wurtzite HgSe (P6<sub>3</sub>mc, #186) by Stillinger-Weber (force field) -> V/N 28.1 Å³/atom [measured: HgSe (F-43m): volume = 27.98 Å³/atom (diffraction)]
orthorhombic AuBi<sub>3</sub>Ag<sub>3</sub>Sb (Pmm2, #25), same cell size and shape as Ag<sub>3</sub>In<sub>3</sub>AuSb by PBE -> theoretical energy band gap 0.00 eV
rhombohedral CoAl (R-3m, #166) by PBEsol -> V/N 12.0 Å³/atom
rorisite (CaFCl) (P4/nmm, #129), at 10 GPa by LDA -> direction-averaged optical dielectric constant 3.356, static refractive index n(0) averaged over directions 1.832, birefringence (n<sub>e</sub> − n<sub>o</sub>) -0.035 [measured: CaFCl (P4/nmm) at ambient pressure: refractive index = 1.635 (at 589 nm, along c)]
monoclinic Ga<sub>8</sub>Se<sub>7</sub>S (Cm, #8), [100], [010] shear strain component = +1.5% by PBE+D3(BJ) -> average nearest-neighbor distance 2.443 Å, min. Ga–1NN distance 2.377 Å, d<sub>max</sub> from Ga to its first coordination shell 2.493 Å
Sr2Cu2CrO5 (Immm) by PBE+U -> ΔH<sub>f</sub> -1.96 eV atom⁻¹
alpha-NaS by PBE -> ΔH<sub>f</sub> -0.84 eV atom⁻¹ [measured: formation enthalpy = -397 kJ/mol for Na2S2 (298 K)]
tetragonal CdSnCs<sub>2</sub>Cl<sub>6</sub> (P4/mmm, #123) by MACE-MPA-0 (machine-learned potential) -> lowest optical phonon frequency at Γ (imaginary shown as negative) 32.22 cm^-1
trigonal AlGa<sub>3</sub>N<sub>4</sub> (P3m1, #156), -2.25% strain along [0001], no Poisson relaxation by GW (G0W0 from PBE) -> theoretical energy band gap 3.53 eV [measured: Al0.25Ga0.75N (alloy): optical gap = 4.2 eV (film, nanostructure, 10 K, approximate absorption edge, waveguide layer in GaN quantum dot heterostructure, photoluminescence excitation)]
GeBi<sub>2</sub>Te<sub>4</sub>, 2D form by HSE06 (remark: doubtful) -> conduction band minimum below the vacuum level 4.87 eV
beta-GaSe, +2.4% (0001) biaxial strain by CHGNet 0.3.0+D3(BJ) (machine-learned potential) -> V/N 24.4 Å³/atom [measured: unstrained GaSe (P63/mmc): volume = 24.13 Å³/atom (diffraction)]
As, 2D form, both in-plane lattice constants changed by -2% by LDA -> mean normal membrane stress (tension positive) -1.673 N/m
InGaSe2 (R3m) by MACE-MPA-0+D3(BJ) (machine-learned potential) -> G<sub>VRH</sub> 19.90 GPa, polycrystalline Young's modulus (Hill) 49.94 GPa, elastic stiffness c11 77.94 GPa, elastic stiffness c12 26.84 GPa, elastic stiffness c13 12.48 GPa, elastic stiffness c33 54.55 GPa
cubic Laves phase W<sub>2</sub>Zr, biaxially strained by -3.6% in the (001) plane, cell otherwise fixed by PW91 -> average DOS within approximately ±0.2 eV of the Fermi level 0.455 states/eV per atom, strain energy E<sub>s</sub> 81.25 meV atom⁻¹, mean in-plane normal stress in the tension-positive convention -21.02 GPa
rhombohedral Sc<sub>4</sub>InN<sub>5</sub> (R3m, #160) by LAK -> m<sub>e</sub>* 0.38 m_0
monoclinic Zr<sub>6</sub>C<sub>5</sub>N (C2/m, #12) by LDA -> average DOS within approximately ±0.4 eV of the Fermi level 0.180 states/eV per atom